DFT results

## sodium barium vanadium sulfide NaBaVS<sub>4</sub> in No. 82
DFT-PBE results
formation energy: -1.28 eV/atom

## sodium beryllium antimonide NaBeSb in No. 129
hybrid DFT (HSE06) results
net magnetic moment: 0.00 μB/atom

## Cs2Cd(CO3)2 in R-3m
hybrid DFT (HSE06) results
net magnetic moment: 0.00 μB/atom

## LiMgBO<sub>3</sub> in No. 15
DFT (r2SCAN) results
net magnetic moment: 0.00 μB/atom

## corundum-type Cr<sub>2</sub>O<sub>3</sub>, u: 6.5, double counting: following, kelvin: 600
PBEsol+DMFT at 600 K with U = 6.5 eV, paramagnetic results
paramagnet's gap by DMFT: 2.4 eV
paramagnet's largest lasting local moment along one axis by DMFT: 2.9 μB
largest instantaneous local moment along one axis by DMFT: 3.05 μB
experimental value: Cr2O3 (eskolaite, R-3c): band gap = 3.5 eV

## cobalt chromium oxide CoCrO<sub>3</sub> in No. 148
r²SCAN+U results
largest atomic moment: 2.36 μB
magnetisation: 0.00 T
lead of parallel spins over the best other order: -49 meV per magnetic atom

## Hf-In compound Hf<sub>4</sub>In<sub>3</sub> in No. 191
the learned potential PET-MAD, at its own relaxed structure and not DFT's results
volume, as a learned potential alone relaxes it: 21.17 Å³ per atom
formation energy, as a learned potential alone relaxes it: -0.207 eV per atom
energy above rivals, as a learned potential alone relaxes it: 31 meV per atom

## potassium platinum bismuth sulfide KPt<sub>3</sub>BiS<sub>2</sub> in No. 166
r²SCAN+rVV10 results
density: 8.92 g/cm³
energy above competing phases: 219 meV/atom
cohesive energy: 4.40 eV/atom
states at Fermi level: 0.69 per eV per atom

## Ti5Sn2Si in I4/mcm
DFT (r2SCAN) results
volume: 17.4 Å³/atom

## InSiI<sub>5</sub> in No. 11
DFT (r2SCAN) results
formation energy: -0.48 eV/atom

## Rb2K2O(O2) in C2/m
r²SCAN+rVV10 results
volume: 21.8 Å³/atom

## potassium chromium telluride KCrTe in No. 129
DFT (r2SCAN) results
formation energy: -0.64 eV/atom

## potassium cobalt antimonide KCo<sub>2</sub>Sb<sub>2</sub> in No. 139
DFT (r2SCAN) results
formation energy: -0.10 eV/atom

## hexagonal ZnTe in No. 186
DFT-PBE results
density: 5.43 g/cm³
energy above competing phases: 6 meV/atom
cohesive energy: 2.22 eV/atom
experimental value: ZnTe (F-43m): density = 5.64 g/cm³ (300 K), cohesive energy = 2.28 eV per atom (heats of formation)

## tetragonal AgCdF4 in I4/mcm, tetragonal
DFT (r2SCAN) results
formation energy: -1.92 eV/atom

## EuSeO<sub>3</sub> in No. 161
DFT (r2SCAN) results
largest atomic moment: 6.75 μB
magnetisation: 1.00 T
lead of parallel spins over the best other order: 2 meV per magnetic atom

## iron chromium chloride Fe<sub>2</sub>CrCl<sub>6</sub> in No. 58
r²SCAN+U results
calculated least direct gap: 1.34 eV

## CsMo3Te3 in P63/m
r²SCAN+rVV10 results
density: 6.52 g/cm³
cohesive energy: 4.36 eV/atom

## sodium nickel tin arsenide Na<sub>5</sub>Ni<sub>2</sub>Sn<sub>5</sub>As<sub>6</sub> in No. 156
DFT (r2SCAN) results
net magnetic moment: 0.00 μB/atom

## calcium carbide CaC<sub>2</sub> in No. 205
DFT-PBE results
net magnetic moment: 0.00 μB/atom

## ZnBeGe<sub>2</sub>N<sub>4</sub> in No. 121
DFT (r2SCAN) results
volume: 10.2 Å³/atom

## nickel manganese indium chloride Ni<sub>2</sub>MnIn<sub>3</sub>Cl<sub>9</sub> in No. 65
r²SCAN+U+rVV10 results
formation energy: -1.08 eV/atom

## Heusler Ru2NbGa in Fm-3m
DFT-PBE results
volume: 14.9 Å³/atom

## antifluorite K<sub>2</sub>ReCl<sub>6</sub> in No. 225
hybrid DFT (HSE06) results
formation energy: -1.46 eV/atom
experimental value: formation enthalpy = -1333 kJ/mol (solution thermochemistry)